[DFT-PBEsol] Cd4S2SeTe (R3m, No. 160), -2% equibiaxial strain in (0001): cell volume per atom = 27.2 Å³/atom
[DFT-PBEsol] indium aluminum arsenide (InAlAs2) (P3m1, No. 156), under uniaxial strain of +3.6% in the [0001] direction: mean strain normal to the load axis = -0.712 %
[PBE+U] SrMn2Sn2O7 (Cmcm): length of lattice vector a = 14.30 Å, cell parameter along the b axis = 8.605 Å, lattice parameter c = 6.914 Å
[PW91] Mn-Co-Pd-Pt compound MnCoPd3Pt3 (Pmm2, No. 25): net magnetic moment μ = 0.96 Bohr magnetons per atom
[DFT-PBE] Pt-Cu-Al compound PtCuAl2 (P3m1, No. 156): computed band gap Eg = 0.00 eV
[GFN1-xTB (tight binding)] Ga4PAs2Sb (P3m1, No. 156) (remark: without LO-TO splitting): top zone-centre optical mode = 310 cm⁻¹
[PBE+U] Ni2Sn2O7 (Fd-3m): maximum local spin moment = 1.520 μ_B
[DFT (r2SCAN)] VCuBr2F (P2/m): net magnetic moment μ = 0.00 Bohr magnetons per atom
[PBE+U] Sr-Gd-Bi compound SrGdBi3 (Pnna, No. 52): maximum local spin moment = 6.940 μ_B
[PBE+D3(BJ)] Sb2CO5 (Imm2, No. 44), under 3 GPa: length of lattice vector a = 3.399 Å, cell parameter along the b axis = 4.478 Å, lattice parameter c = 13.25 Å, ρ_calc = 5.525 g/cc, average nearest-neighbor distance ⟨dNN⟩ = 1.721 Å, minimum first-shell coordination distance d_min of C = 1.283 Å
[RPBE] barium lithium scandium oxide (Ba2LiScO4) (P4/mmm, No. 123), +0.5% equibiaxial strain in (001): computed band gap Eg = 2.05 eV
[DFT-PBE] CsBiF6 (cesium hexafluorobismuthate) (R-3, No. 148) (remark: doubtful): cell volume per atom = 21.2 Å³/atom [lab value: volume = 18.78 Å³/atom (diffraction)]
[rVV10] GaAgSSe (P-6m2, No. 187): computed band gap Eg = 0.00 eV [lab value: GaAgSSe (alloy, I-42d): band gap = 2.33 eV (nanostructure, UV-vis absorption edge extrapolation)]
[DFT-PBEsol] lead titanium molybdenum oxide (Pb2TiMoO6) (I4/m, No. 87): ΔEf = -2.01 eV per atom
[DFT-PBE] Y4Sb2O (I4/mmm, No. 139) (remark: doubtful): cell volume per atom = 24.5 Å³/atom
[hybrid DFT (HSE06)] Ge2SnTiO6 (Fm-3m, No. 225), under 3 GPa: computed min. direct gap = 3.191 eV
[DFT-PBE] W-Al compound WAl5 (P6_322, No. 182): ΔEf = -0.16 eV per atom
[PBE+SOC] rock-salt GeSe (Fm-3m): longitudinal acoustic velocity (polycrystalline average) = 4.588 km/s, isotropic aggregate VS = 2.802 km/s, ΘD (elastic) = 325.2 K
[DFT (r2SCAN)] Ta-W-Co compound TaWCo4 (P-6m2, No. 187) (remark: doubtful: a missing or small moment may come from starting with too little spin, or none): ΔEf = 0.06 eV per atom
[PBE0@PBE] SnGeO2 (P4/nmm, No. 129), under uniaxial strain of +1% in the [110] direction: computed min. direct gap = 3.279 eV
[GFN1-xTB (tight binding)] niobium molybdenum sulfide (NbMoS4) (Cm, No. 8) (remark: doubtful: it relaxed to a cell whose proportions differ from the given one's by over 8%; without LO-TO splitting): top zone-centre optical mode = 376 cm⁻¹
[PBE0] hafnium zirconium oxide (HfZr3O8) (I-42m, No. 121): computed min. direct gap = 6.646 eV
[HSE06@PBE] WS2 (tungsten disulphide), 2D sheet: EA = 3.60 eV
[DFT (LDA)] tantalum molybdenum nitride (TaMoN2) (P-6m2, No. 187), under 6 GPa: computed band gap Eg = 0.00 eV